First-principles data

crystal  space group  system  theory  remark  result  lab value
Ga5AlN5P  Cm  P_{N}^× (site 5 of 5), 36-atom host supercell  r2SCAN+SOC  -  calculated largest gap near E_F 0.330 eV; calculated occupied-unoccupied gap 0.330 eV  -
BeZn3SeTe3  Cm  Se_{Te}^× (next to 4 Zn), 32-atom host supercell  DD-r2SCANH  -  calculated largest gap near E_F 2.212 eV; calculated occupied-unoccupied gap 2.212 eV  -
Ba2LaTaO6  C2/m  Nb_{Ta}, site fraction 1/4  r2SCAN+D3(BJ)-ATM  -  calculated largest gap near E_F 3.877 eV; calculated occupied-unoccupied gap 3.877 eV  -
Cd6S5Se  Cm  -  HSE06@PBE  -  calculated largest gap near E_F 1.833 eV; calculated occupied-unoccupied gap 1.833 eV  -
alpha-Ga2O3  R-3c  Pd substituting for Ga, 1 in 16  HSE06  -  calculated largest gap near E_F 2.393 eV; calculated occupied-unoccupied gap 2.393 eV; M_tot per cell 1 μ_B; largest local magnetic moment (spin contribution) 0.613 μ_B  undoped Ga2O3 (α, corundum, R-3c): band gap = 5.1 eV
Ca2LaAgF8  I4/mmm  Sr_{Ca}, site fraction 1/4  RS-DDH  -  calculated largest gap near E_F 7.874 eV; calculated occupied-unoccupied gap 7.874 eV  -
V3O7  Pmmn  neutral V vacancy (8-fold site), 40-atom cell  HISS  -  calculated largest gap near E_F 3.644 eV; calculated occupied-unoccupied gap 3.644 eV; M_tot per cell 1 μ_B; largest local magnetic moment (spin contribution) 0.862 μ_B  -
InSbSe3  -  2D sheet  PBEsol  -  calculated largest gap near E_F 0.669 eV; calculated occupied-unoccupied gap 0.669 eV  -
ZnAl2Se4  I41/amd  -  MN12-SX  -  calculated largest gap near E_F 2.631 eV; calculated occupied-unoccupied gap 2.631 eV  ZnAl2Se4 (I-4): band gap = 3.52 eV (13 K, optical energy gap)
CsCuC2  P42/mmc  P_{C}, site fraction 1/16  r2SCAN+D3(BJ)-ATM  -  calculated largest gap near E_F 1.181 eV; calculated occupied-unoccupied gap 0.223 eV  -
KSrRhH6  F-43m  Ru substituting for Rh, 1 in 8  HSE06  doubtful  calculated largest gap near E_F 1.940 eV  -
Y2ScAlN4  C2/m  -  HSE06  -  calculated largest gap near E_F 1.281 eV; calculated occupied-unoccupied gap 1.281 eV  -